DFT-PBE gives Bi2FeAlO6 (R-3) (under biaxial strain of -2% in the (0001) plane) a volume of 11.6 Å³ per atom.

PBE+rVV10L predicts that ordered Si0.5Sn0.5 (R3m) has a near-Fermi-level density of states (DOS, window half-width ≈ 0.2 eV) of 0.135 states/eV per atom.

Vashishta (force field) predicts that 24R-SiC (R3m) (under uniaxial strain of -0.75% in the [11-20] direction) has a strain energy per atom of 0.613 meV per atom and a stress along the uniaxial loading direction (positive for tension) of -2.544 GPa.

rigid-ion Morse (force field) gives Mg2ZnO3 (P-3m1) (+2% uniaxial deformation along [0001], cell otherwise fixed) a frequency of the lowest Γ-point optical mode (negative values denote imaginary frequencies) of 146.2 cm-1.

DFT-PBEsol predicts that Mn2NiS2Se (P3m1) (under biaxial strain of +1% in the (11-20) plane) (remark: doubtful) has a strain along the (11-20) plane normal of -0.789 %.

DFT-PBEsol gives BaAl2SnO6 (P4/mmm) (at 8 GPa) a calculated band gap of 0.00 eV.

DFT-PBE predicts that TaVO5 (Pm) has a calculated direct gap Eg,dir of 1.392 eV.

GFN1-xTB (tight binding) predicts that WZ GaAs ([11-20]–[1-100] shear strain: +4.5%) has a strain energy per atom of 4.593 meV per atom and a shearing stress (τ) of 1.370 GPa.

PET-OMAD-S (machine-learned potential) predicts that TaNb5P6 (Imm2) (under biaxial strain of -2.4% in the (010) plane) has a volume of 15.1 Å³ per atom.

DFT-PBE gives CsNaSnN2 (P-4m2) (remark: doubtful: it includes the strain energy of another functional's geometry) a formation enthalpy of 0.41 eV atom⁻¹.

DFT-r2SCAN gives delta-MoN (P63mc) (-0.75% biaxial strain in the (0001) plane) a lattice parameter along the a axis of 5.706 Å, a lattice parameter c of 5.665 Å, a crystallographic density Dx of 9.145 g/cm^3, an average distance from each atom to its closest neighbor of 2.140 Å, a shortest bond length from Mo to its first coordination sphere of 2.124 Å and a longest Mo–X distance (X = first-shell neighbor) of 2.220 Å. As measured, unstrained MoN (hexagonal) has a density of 9.18 g/cm³ (theoretical (full) density). As measured, unstrained MoN (hexagonal, P63mc) has a = 5.725, c = 5.608 Å (superstructure cell with doubled axes).

AM05 predicts that Pb2SbNbO6 (Amm2) has a harmonic mean of the directional hole effective masses of 0.382 mₑ.

PET-OMAD-S (machine-learned potential) gives Mg2PbPBr3 (P4/mmm) (remark: without LO-TO splitting) a highest optical phonon frequency at Γ of 220 cm-1.

SevenNet-l3i5 (machine-learned potential) predicts that InSb (Fm-3m) (constrained to the InAs lattice) has a bulk modulus K of 116 GPa. In the lab, unstrained InSb (F-43m) shows a bulk modulus of 48.31 GPa.

SCAN gives WO3 (P-421m) a calculated direct gap Eg,dir of 1.412 eV. When WO3 (P21/c) is measured, the smallest direct gap is 3.5 eV (direct optical gap, photoelectrochemical).

PBE+D3(BJ) predicts that SiTe2 (P-3m1) has an electronic density of states at the Fermi level N(EF) of 0.496 states/eV per atom and an average vF of 5.443 10⁵ m/s.

PBE+D3(BJ) gives WS2 (P63/mmc) (under biaxial strain of -0.8% in the (0001) plane) (remark: without LO-TO splitting) a highest optical phonon frequency at Γ of 442 cm-1. Experimentally, unstrained WS2 (P63/mmc) has a highest zone-centre phonon of 438.3 cm⁻¹ (powder, 300 K, infrared reflectance).

GW (G₀W₀@PBE) predicts that 4H-Si (P63/mmc) has a calculated band gap of 1.04 eV. As measured, Si (phase not stated) has a band gap of 1.12 eV (near room temperature).

revTPSS predicts that MnPtAs (P42/mmc) has a net magnetization of 1.51 μ_B/atom.

DFT-r2SCAN gives VSi5C6 (P-4m2) (+2.25% uniaxial strain along [001], other dimensions held) a near-Fermi-level density of states (DOS, window half-width ≈ 0.4 eV) of 0.210 states/eV per atom.

r²SCAN+D3(BJ) predicts that TaWS4 (P-6m2) has a calculated band gap of 0.00 eV.

DFT-PBE gives VNb3N4 (R-3m) (at 16 GPa) a near-Fermi-level density of states (DOS, window half-width ≈ 0.2 eV) of 0.578 states/eV per atom.

DFT-PBE gives Mg2Cd2Se3Te (Cm) (+1.2% biaxial strain in the (001) plane) a volume of 30.3 Å³ per atom.

SCAN gives InGaO3 (Cm) (remark: doubtful) a harmonic mean of the directional hole effective masses of 5.818 mₑ.